| formula | symmetry | case | expt. | theory | result |
|---|---|---|---|---|---|
| wurtzite GaP | P63mc | +3% shear strain between [1-100] and [0001] | GaP (P63mc): band gap = 2.19 eV (nanostructure, film, 10 K, photoluminescence excitation) | B1WC | computed minimum direct energy gap 2.158 eV |
| β-TaNO | - | [001], [010] shear strain component = +1.5% | unstrained TaNO (P21/c): smallest direct gap = 2.67 eV (powder, optical) | r²SCAN0 | computed minimum direct energy gap 4.393 eV |
| Be3N2 | P63/mmc | - | Be3N2 (Ia-3): band gap = 3.8 eV (film, ellipsometry) | PBEsol+D3(BJ) | computed minimum direct energy gap 5.573 eV |
| PdAs2F12 | P-1 | - | - | DFT-HSE06 | computed minimum direct energy gap 2.848 eV |
| C6H6N2O2Te | P-1 | biaxial ε_∥ = -1%, (001) plane | - | DD-r²SCANH | computed minimum direct energy gap 4.191 eV |
| Y3TaO7 | Cmcm | [001], [100] shear strain component = +6.75% | - | DFT-HSE06 | computed minimum direct energy gap 5.045 eV; energy relative to the unstrained structure 19.61 meV atom⁻¹; τ 7.100 GPa |
| xenon | P6_3/mmc | biaxial ε_∥ = -3.6%, (0001) plane | unstrained Xe (Fm-3m): band gap = 9.33 eV (limit of the j=3/2 exciton series) | HSE06+D3 | computed minimum direct energy gap 7.346 eV; energy relative to the unstrained structure 2.906 meV atom⁻¹; average in-plane normal stress (+ tensile, − compressive) -0.183 GPa |
| GeGaSbSe | P3m1 | - | - | revPBE0 | computed minimum direct energy gap 1.312 eV |
| GeSi5C6 | P-4m2 | at the lattice parameters of SnSi5C6 | - | DFT (LDA) | computed minimum direct energy gap 1.399 eV |
| Ba2Bi2O7 | C2/m | -1.2% biaxial strain in the (010) plane | - | DFT-HSE06 | computed minimum direct energy gap 2.847 eV |
| silicon dioxide | P2_12_12_1 | biaxial ε_∥ = +0.5%, (001) plane | unstrained SiO2 (P42/mnm): optical gap = 8.75 eV (single crystal, 290 K, optical absorption threshold) | DFT-PBEsol | computed minimum direct energy gap 5.544 eV |
| IrSnTe | P21/c | - | - | mTASK | computed minimum direct energy gap 1.000 eV |